{"compound": "PbZrO3", "space_group": "P4mm", "method": "PET-MAD-S 1.6 (machine-learned potential)", "V/N [Å^3/atom]": 15, "lab value": "PbZrO3 (Pbam): volume = 14.25 Å³/atom (300 K, diffraction)"}
{"compound": "rock salt LaSb", "space_group": "Fm3̄m", "system": "at 1 GPa", "method": "TPSS", "V/N [Å^3/atom]": 34, "lab value": "LaSb (Fm-3m) at ambient pressure: volume = 34.35 Å³/atom (diffraction)"}